Computed values

PBE+D3(BJ) run on γ-InSe (space group R3m), +0.8% uniaxial deformation along [11-20] finished: calculated smallest direct gap = 0.246 eV [lab value: unstrained InSe (rhombohedral, R3m): smallest direct gap = 1.35 eV]
LDA run on Ga2AlN3 (space group P3m1) finished: calculated smallest direct gap = 2.294 eV [lab value: Ga2AlN3 (alloy, P63mc): band gap = 4.09 eV (film, photoluminescence peak)]
PBE+SOC run on B1 MgTe finished: calculated smallest direct gap = 1.812 eV [lab value: MgTe (zincblende, F-43m): band gap = 3.4 eV (direct, low temperature)]
HSE06@PBE run on YTaO4 (space group P-4m2) finished: calculated smallest direct gap = 4.784 eV [lab value: YTaO4 (C2/c): band gap = 5.0 eV (transmittance)]